Within LDA, Mg2Cl3Br(11-20) (space group P-6m2) (10.8 Å film) is found to have an electron affinity of 4.15 eV.
Ti3ZrO8 (space group P-42m) was studied in HSE06, where its computed band gap equals 4.04 eV.
Within PBE, a (001)-oriented surface of hafnium titanate (HfTiO4) (space group P2/c) (10.3 Å film) is found to have an ionization potential of 6.09 eV.
Within PBEsol+D3(BJ), a two-dimensional structure of CdZnCl4 (space group C2/m) (1 layer) is found to have an electron affinity of 3.48 eV.
As measured, bulk InSb (F-43m) has a band gap of 0.16 eV. Within LDA, zinc-blende indium(III) antimonide(110) (6.8 Å film) (remark: doubtful: the gap is so narrow that the bands may be crossed or inverted) is found to have a computed band gap of 0.03 eV.
Within SCAN, CoNi4Si5 (space group Cmmm) (remark: doubtful: it includes the strain energy of another functional's geometry) is found to have an energy of formation of -0.34 eV per atom.
The (100) surface of rutile VO2 (space group P42/mnm) (6.8 Å film) was studied in LDA, where its density of states within about 0.2 eV of the Fermi level equals 0.838 states/eV per atom.
A two-dimensional structure of ZnTiO2Cl2 (space group Pmm2) (1 layer) was studied in PBE+D3(BJ), where its energy of formation equals -1.97 eV per atom.
Within revPBE+D3(BJ), the Al_Zn defect in schafarzikite-type zinc antimonite (1 in 4) is found to have a substitution energy of -3.10 eV.
As measured, CuInS2 (chalcopyrite, I-42d) has an electron affinity of 4.04 eV. A (11-20)-oriented surface of copper indium sulfide (CuInS2) (space group P3m1) (3.9 Å film) was studied in PBE, where its electron affinity equals 4.09 eV.
The Bi_Si defect (site 4 of 4) in Sn2Si4C5Ge (space group P3m1) (6.25% Bi) was studied in r2SCAN, where its density of states within about 0.4 eV of the Fermi level equals 0.089 states/eV per atom.
In2GaN2As(010) (space group Imm2) (3.7 Å film) was studied in LDA (remark: doubtful: it includes the strain energy of another functional's geometry), where its surface energy equals 0.72 J/m².
Within PBE+D3(BJ), NbWSe3Te (space group P3m1) (remark: doubtful: the average over energy may be far from the value at the Fermi level itself, and can even change the other way) is found to have a density of states within about 0.4 eV of the Fermi level of 0.485 states/eV per atom.
Within HSE06@PBE, the Mg_i^{0} defect in Mg2CdZn3O6 (space group P3m1) (36-atom cell) is found to have a computed gap between filled and empty levels of 0.945 eV.
Within PBE+D3, a sheet of Sb2OTe2 (space group C2/m) (2 layers) is found to have an ionization potential of 4.14 eV.
Within LDA, Si2CO6 (space group C2) is found to have an energy of formation of -2.51 eV per atom.
Within HSEsol, wurtzite indium(III) nitride(11-20) (7.1 Å film) is found to have an ionization potential of 5.96 eV.
The H_i^{0} defect in HfZr3O8 (space group I-42m) (24-atom cell) was studied in SCAN, where its computed widest gap near the Fermi level equals 4.197 eV and its computed gap between filled and empty levels equals 0.000 eV.
Within rSCAN, B2AsSb(11-20) (space group R3m) (8.9 Å film) is found to have a computed smallest direct gap of 0.741 eV.
Within HSE06@PBE, In2Al2S3Se (space group Pm) is found to have a computed band gap of 2.10 eV.
Within HSE06@PBE, BaSr2O3(10-10) (space group P-3m1) (6.4 Å film) is found to have a computed smallest direct gap of 1.785 eV.
In the lab, Al2O3 (phase not stated) shows a mean surface energy of 0.905 J/m² (polycrystal). Within PET-OMat-S (machine-learned potential), the (100) surface of theta-Al2O3 (space group C2/m) (17.4 Å film) is found to have a surface energy of 0.63 J/m².
A sheet of In2Ga2Se3S was studied in PBEsol (remark: doubtful), where its hole mass (harmonic mean over directions) equals 0.289 m_e.
The (11-20) surface of wurtzite HgSe (space group P63mc) (8.7 Å film) was studied in PBE, where its electron affinity equals 4.64 eV.